DFT results

Crystal  Symmetry  Case  expt.  Method  Remark  Result
BaAu₅ intermetallic  No. 191  -  -  revPBE  doubtful: it includes the strain energy of another functional's geometry  formation energy -0.44 eV/atom
lithium palladium oxide (Li₂PdO₂)  No. 71  +3% equibiaxial strain in (100)  -  PET-OMat-S (machine-learned potential)  -  lowest optical phonon at the zone centre (negative if imaginary) 215.2 cm⁻¹
cubic antiperovskite Ca₃GeO  No. 221  -  volume = 21.14 Å³/atom (diffraction)  PET-MAD-S 1.6 (machine-learned potential)  -  volume 20.8 Å³/atom
molybdenum oxide (MoO₃)  No. 40  -  MoO3 (Pnma): band gap = 2.8 eV (powder, diffuse reflectance)  PBE+D3(BJ)  -  theoretical band gap 2.18 eV
Zn2SSe  P-4m2  -  -  PBE0@PBE  -  theoretical smallest direct gap 3.490 eV
FeNO₂Sr  No. 123  -  -  PBE  -  volume 11.5 Å³/atom
Co₃Ge₂SiTa₃  No. 174  -  -  r²SCAN  -  density of states at the Fermi level 0.615 states/eV per atom
BN₂Sc  No. 59  with the lattice vectors of AlBN₂  -  optB88-vdW  -  theoretical band gap 0.48 eV
BaAl2TiO6  R32  at 4.5 GPa  -  PBE  -  lattice constant a 5.301 Å; lattice constant c 13.34 Å; density 5.143 g/cm³; mean distance to the nearest neighbour 1.931 Å
ReSSe  P-3m1  -  -  rev-vdW-DF2  -  volume 18.6 Å³/atom
GeSnSSe  R3m  at 8 GPa  -  PET-MAD-S 1.6 (machine-learned potential)  -  volume 20.9 Å³/atom
CN₃Nb₄  No. 65  -  -  MACE-MPA-0 (machine-learned potential)  without LO-TO splitting  highest zone-center phonon 563 cm-1